DFT results

Crystal	Space group	Case	Functional	Result	expt.
Al1 Na1 O2	R-3m	-	PBE	calculated density 2.963 g/cc; mean nearest-neighbour (NN) spacing 1.993 Å; lattice parameter a 2.933 Å; lattice constant c 18.50 Å; avg. NN distance at the Na site (2 neighbors) 2.104 Å	Al1 Na1 O2 (β, Pna21): density 2.693 g/cm³
Nb1 O6 Pb2 Zr1	P4mm	-	PBEsol	calculated density 8.313 g/cc; mean nearest-neighbour (NN) spacing 2.115 Å; lattice parameter a 5.812 Å; lattice constant c 4.107 Å; avg. NN distance at the Nb site (5 neighbors) 1.998 Å	-
Al1 Ga1 N2	C2/m	-	r2SCAN	calculated density 5.868 g/cc; mean nearest-neighbour (NN) spacing 2.054 Å; lattice parameter a 15.18 Å; lattice parameter b 2.921 Å; lattice constant c 5.065 Å; conventional-cell β 109.4 degrees	-
SrYCo4C4	F222	-	PBEsol	calculated density 6.771 g/cc; mean nearest-neighbour (NN) spacing 2.056 Å; lattice parameter a 5.821 Å; lattice parameter b 8.642 Å; lattice constant c 8.976 Å; avg. NN distance at the Co site (4 neighbors) 1.931 Å	-
NiPtSe2	P-3m1	-	PBE	calculated density 9.877 g/cc; mean nearest-neighbour (NN) spacing 2.578 Å; lattice parameter a 3.859 Å; lattice constant c 5.368 Å; avg. NN distance at the Ni site (8 neighbors) 2.587 Å	-
Bi1 Ga2 Sb1	R3m	-	PBEsol	calculated density 6.487 g/cc; mean nearest-neighbour (NN) spacing 2.672 Å; lattice parameter a 4.396 Å; lattice constant c 21.57 Å; avg. NN distance at the Ga site (4 neighbors) 2.694 Å	-
cubic perovskite PbVO3	-	AFM, alternating (110) planes	PBE	calculated density 8.577 g/cc; mean nearest-neighbour (NN) spacing 2.109 Å	-
O1 Pb1	Cmce	-	rev-vdW-DF2	calculated density 9.721 g/cc; mean nearest-neighbour (NN) spacing 2.253 Å; lattice parameter a 4.935 Å; lattice parameter b 5.140 Å; lattice constant c 12.02 Å; avg. NN distance at the Pb site (4 neighbors) 2.423 Å	O1 Pb1 (red, tetragonal (litharge), P4/nmm): density 9.35 g/cm³ (303 K, X-ray)
Sc6 Te2 V1	P-62m	-	PBEsol	calculated density 4.859 g/cc; mean nearest-neighbour (NN) spacing 2.827 Å; lattice parameter a 7.585 Å; lattice constant c 3.950 Å; avg. NN distance at the V site (6 neighbors) 2.658 Å	-
Be6 Ca1 Cd1 S8	P-42m	-	r2SCAN	calculated density 2.737 g/cc; mean nearest-neighbour (NN) spacing 2.219 Å; lattice parameter a 5.196 Å; lattice constant c 10.41 Å; avg. NN distance at the Be site (4 neighbors) 2.182 Å	-
CoPdB	Fmmm	-	PBEsol	calculated density 9.621 g/cc; mean nearest-neighbour (NN) spacing 2.223 Å; lattice parameter a 4.550 Å; lattice parameter b 7.263 Å; lattice constant c 7.361 Å; avg. NN distance at the Pd site (15 neighbors) 2.594 Å	-
Hf1 O6 Sn1 Sr2	P4/m	-	PBEsol	calculated density 7.051 g/cc; mean nearest-neighbour (NN) spacing 2.168 Å; lattice parameter a 5.692 Å; lattice constant c 4.132 Å; avg. NN distance at the Sn site (6 neighbors) 2.057 Å	-
S3 Sb2	R-3m	-	PBE+D3(BJ)	calculated density 4.767 g/cc; mean nearest-neighbour (NN) spacing 2.706 Å; lattice parameter a 3.880 Å; lattice constant c 27.23 Å; mean first-shell distance at the S site 2.768 Å	S3 Sb2 (orthorhombic, Pnma): density 4.6 g/cm³
MgCuPBr	P4/mmm	-	PBE	calculated density 4.372 g/cc; mean nearest-neighbour (NN) spacing 2.595 Å; lattice parameter a 3.814 Å; lattice constant c 5.190 Å; avg. NN distance at the P site (6 neighbors) 2.663 Å	-
Ge2 O3 Sn1	P4/mmm	-	r2SCAN	calculated density 6.326 g/cc; mean nearest-neighbour (NN) spacing 2.142 Å; lattice parameter a 3.014 Å; lattice constant c 18.03 Å; avg. NN distance at the O site (6 neighbors) 2.407 Å	-
F6 K1 Mg2 Rb1	Fm-3m	-	r2SCAN	calculated density 3.691 g/cc; mean nearest-neighbour (NN) spacing 2.172 Å; lattice parameter a 8.025 Å; avg. NN distance at the Mg site (6 neighbors) 2.006 Å	-
SnSe2O6	Pa-3	+1.5% uniaxial strain along [001]	r2SCAN	calculated density 4.418 g/cc; mean nearest-neighbour (NN) spacing 1.750 Å; distance from oxygen to the closest atom in its first coordination shell 1.712 Å; largest O–ligand distance in the first coordination shell 1.714 Å; average transverse strain -0.517 %	unstrained SnSe2O6 (α, cubic, Pa-3): density 4.534 g/cm³ (single crystal, calculated from X-ray cell)
B20 OsSi	-	-	PBEsol	calculated density 13.54 g/cc; mean nearest-neighbour (NN) spacing 2.380 Å; lattice parameter a 4.749 Å; avg. NN distance at the Os site (13 neighbors) 2.718 Å	density 13.704 g/cm³ (X-ray), a = 4.731 Å (powder diffraction)
MnB4	Immm	spins alternating (001) planes	LDA	calculated density 4.646 g/cc; mean nearest-neighbour (NN) spacing 1.758 Å	MnB4 (monoclinic): density 4.45 g/cm³ (theoretical density from lattice)
S1 Se2 Sn2 Te1	P-3m1	-	PBE+D3(BJ)	calculated density 5.964 g/cc; mean nearest-neighbour (NN) spacing 2.778 Å; lattice parameter a 3.829 Å; lattice constant c 24.35 Å; avg. NN distance at the Sn site (6 neighbors) 2.909 Å	-
Ge1 Sn1	F-43m	-	r2SCAN	calculated density 5.525 g/cc; mean nearest-neighbour (NN) spacing 2.653 Å; lattice parameter a 6.127 Å; shortest Sn–X distance (X any atom) 2.653 Å	-
MoNbN2	P-6m2	-	PBEsol	calculated density 8.880 g/cc; mean nearest-neighbour (NN) spacing 2.165 Å; lattice parameter a 2.933 Å; lattice constant c 5.445 Å; avg. NN distance at the Mo site (6 neighbors) 2.157 Å	-
Al1 I2 Ir3 Pb2	Imm2	-	rev-vdW-DF2	calculated density 10.80 g/cc; mean nearest-neighbour (NN) spacing 2.771 Å; lattice parameter a 3.970 Å; lattice parameter b 4.269 Å; lattice constant c 23.07 Å; mean first-shell distance at the Ir site 2.788 Å	-
W	Im-3m	under biaxial strain of -3% in the (001) plane	PBE	calculated density 19.65 g/cc; mean nearest-neighbour (NN) spacing 2.724 Å; distance from tungsten to the closest atom in its first coordination shell 2.724 Å; largest W–ligand distance in the first coordination shell 2.724 Å; out-of-plane strain normal to (001) 2.542 %	unstrained W (cubic, Im-3m): density 19.3 g/cm³
Al2 Ga1 N4 Y1	P3m1	-	PBE	calculated density 4.397 g/cc; mean nearest-neighbour (NN) spacing 1.961 Å; lattice parameter a 3.301 Å; lattice constant c 10.75 Å; avg. NN distance at the Y site (4 neighbors) 2.183 Å	-
hcp Ag	-	initial structure: hcp	r2SCAN	calculated density 10.34 g/cc; mean nearest-neighbour (NN) spacing 2.888 Å; lattice parameter a 2.888 Å; lattice constant c 4.797 Å; shortest Ag–X distance (X any atom) 2.888 Å	a = 2.93, c = 4.79 Å (diffraction); Ag (cubic close-packed, Fm-3m): density 10.5 g/cm³
Cd1 S2 Zn1	Cm	-	r2SCAN	calculated density 4.490 g/cc; mean nearest-neighbour (NN) spacing 2.389 Å; lattice parameter a 14.67 Å; lattice parameter b 3.963 Å; lattice constant c 6.937 Å; conventional-cell β 117.5 degrees	-
Cu1 Li2 Sb1	F-43m	under biaxial strain of -1% in the (001) plane	PBEsol	calculated density 5.454 g/cc; mean nearest-neighbour (NN) spacing 2.701 Å; distance from lithium to the closest atom in its first coordination shell 2.701 Å; largest Li–ligand distance in the first coordination shell 2.701 Å; out-of-plane strain normal to (001) 1.185 %	-
Ge2 Sc2 Te5	P-3m1	P-3m1 ordering, 14% unlike pairs	rev-vdW-DF2	calculated density 5.630 g/cc; mean nearest-neighbour (NN) spacing 2.845 Å; lattice parameter a 4.100 Å; lattice constant c 35.39 Å	-
Cd1 Ge1 Se2	P-6m2	-	r2SCAN+rVV10	calculated density 4.631 g/cc; mean nearest-neighbour (NN) spacing 2.594 Å; lattice parameter a 4.110 Å; lattice constant c 16.81 Å; avg. NN distance at the Ge site (3 neighbors) 2.648 Å	-
Cu1 Mo1	R-3m	-	r2SCAN	calculated density 9.511 g/cc; mean nearest-neighbour (NN) spacing 2.656 Å; lattice parameter a 2.656 Å; lattice constant c 13.67 Å; avg. NN distance at the Mo site (12 neighbors) 2.701 Å	-
Al1 B2 P3	Amm2	-	rVV10	calculated density 2.050 g/cc; mean nearest-neighbour (NN) spacing 1.928 Å; lattice parameter a 7.365 Å; lattice parameter b 3.394 Å; lattice constant c 18.35 Å; mean first-shell distance at the P site 1.898 Å	-